SrFe2As2 (space group I4/mmm)
functional: RPBE
ΔH_f: -0.5 eV atom⁻¹

Na2Mg(CO3)2 (space group R-3)
functional: rVV10
mean atomic volume: 11 Å^3/atom
experiment: volume 10.52 Å³/atom (diffraction)

cubic CsPbCl3 (space group Pm-3m)
functional: HSE
calculated band-gap energy: 2.9 eV

Ba4Ga4SnSe12 (space group P-421c)
functional: B3LYP
ΔH_f: -1.4 eV atom⁻¹